Simulation summary

At the MACE-MPA-0 (machine-learned potential) level, KYHf2S6 (Amm2) shows a mean atomic volume of 24.9 Å3/atom.
At the DFT-LDA level, MgY2GeS6 (P-6m2) (at 8 GPa) shows a mean atomic volume of 20.4 Å3/atom.
At the DFT-LDA level, InSn4 (No. 68) shows a mean atomic volume of 26.8 Å3/atom.
At the GGA-PBEsol level, Ba3ZrTi2O9 (No. 99) (biaxial ε_∥ = +2%, (001) plane) shows a mean atomic volume of 13.6 Å3/atom.
According to GGA-PBE, 24R-SiC (under 8 GPa pressure) has a mean atomic volume of 10.1 Å3/atom. In experiments on SiC (24-layer polytype, R3m) at ambient pressure, the volume is 10.37 Å³/atom (diffraction).
According to r²SCAN, YAgGe (No. 189) (-1% uniaxial strain parallel to [11-20]) has a mean atomic volume of 20.5 Å3/atom.
According to GGA-PBE, ZrSnS2Se2 (No. 5) (+3% uniaxial strain parallel to [010]) has a mean atomic volume of 33.0 Å3/atom.
At the rigid-ion Morse (force field) level, ScZnAlO4 (No. 160) (biaxial ε_∥ = -0.75%, (0001) plane) shows a mean atomic volume of 10.6 Å3/atom.